First-principles data

Zn2STe [P3m1], -1.5% uniaxial strain along [0001] by r2SCAN -> ⟨ε⊥⟩ 0.390 %
Cs2GeCl5Br [I4mm, No. 107], ε_[110] = -0.8%, uniaxial by PET-OMat-S (machine-learned potential) -> lowest zone-centre optic mode frequency (negative when imaginary) 36.73 cm⁻¹
Na2LiBrI2 [Cmcm, No. 63] by AM05 (remark: doubtful: it includes the strain energy of another functional's geometry) -> E_form -1.37 eV atom⁻¹
lithium indium oxide (LiInO2) [I41/amd, No. 141] by r2SCAN -> E_form -1.99 eV atom⁻¹
CuPdSn8 [C222] by PBEsol (remark: without LO-TO splitting) -> highest optical phonon frequency at Γ 164 cm⁻¹
MnCo2InGa2 [I4/mmm] by SevenNet-l3i5 (machine-learned potential) -> mean atomic volume 14.0 Å³/atom
La3SbBi2 [Immm, No. 71] by r²SCAN+SOC -> N(E) within ~0.4 eV of EF 0.173 states/eV per atom
GeSi3C6 [Cm], at 15 GPa by rMS-RPBEl -> mean atomic volume 9.2 Å³/atom
Co4AlIn2Ge [Pmmm, No. 47], ε_biax = +3% in the (001) plane by r2SCAN -> lowest zone-centre optic mode frequency (negative when imaginary) 58.30 cm⁻¹
Ti3MoNi2 [P4/mmm] by HSEsol -> mean atomic volume 13.8 Å³/atom
ordered Zr0.25Hf0.75C [Cmmm, No. 65] by SOGGA -> N(E) within ~0.2 eV of EF 0.145 states/eV per atom
Y3Au2In [P4/mmm, No. 123], ε_biax = -1% in the (100) plane by PET-OMat-S (machine-learned potential) -> E(ε) − E(0) 1.460 meV/atom, mean in-plane stress (negative in compression) -0.972 GPa
BaCd2Ge2 [Fmmm, No. 69] by r2SCAN -> calculated bandgap energy 0.00 eV
copper germanium sulfide (Cu2GeS3) [Imm2, No. 44], ε_[010] = -2.25%, uniaxial by HSE06 (remark: without LO-TO splitting) -> highest optical phonon frequency at Γ 432 cm⁻¹
Ca4PNBr2 [P2/m, No. 10] by r2SCAN -> static dielectric constant κ 16.9
RuAgBi2O6 [R3, No. 146] by AM05 -> N(E) within ~0.2 eV of EF 0.560 states/eV per atom, spin polarization near the Fermi level -6.32 %, maximum local spin moment 0.163 μ_B
tin(IV) sulfide (SnS2) [R-3m, No. 166] by optB88-vdW (remark: without LO-TO splitting) -> highest optical phonon frequency at Γ 332 cm⁻¹; vs expt.: SnS2 (P-3m1): highest zone-centre phonon = 339 cm⁻¹ (single crystal, room-temperature far-infrared reflectivity)
B4AsBi3 [I-42m] by r2SCAN -> density ρ 8.286 g/cm3, ⟨dNN⟩ 2.201 angstrom, unit-cell edge length a 5.311 angstrom, lattice parameter c 10.59 angstrom, average distance from B to its 4 nearest neighbors 2.303 angstrom
Ra2AuInO4 [P4/mmm, No. 123], ε_biax = -0.75% in the (110) plane by HSE06 -> unit-cell edge length a 4.211 angstrom, lattice parameter c 8.502 angstrom, density ρ 9.118 g/cm3, ⟨dNN⟩ 2.253 angstrom, shortest bond length from In to its first coordination sphere 2.106 angstrom, longest In–X distance (X = first-shell neighbor) 2.261 angstrom
H4PbNCl3 [R3, No. 146], 4 GPa by r2SCAN -> static dielectric constant κ 9.9
HfZr2TiO8 [Pm, No. 6], (001)-plane biaxial strain: +3%, cell clamped out of plane by MACE-MPA-0+D3(BJ) (machine-learned potential) -> E(ε) − E(0) 26.20 meV/atom, mean in-plane stress (negative in compression) 6.447 GPa
KNaCdSnS4 [I-4] by PET-OMAD-S (machine-learned potential) -> bulk elastic modulus 27 GPa
ScFeO3 [R-3c, No. 167] by vdW-DF-cx (remark: doubtful) -> mean atomic volume 9.4 Å³/atom
Ta5Rh2 [I4/mmm] by PBEsol -> mean atomic volume 16.6 Å³/atom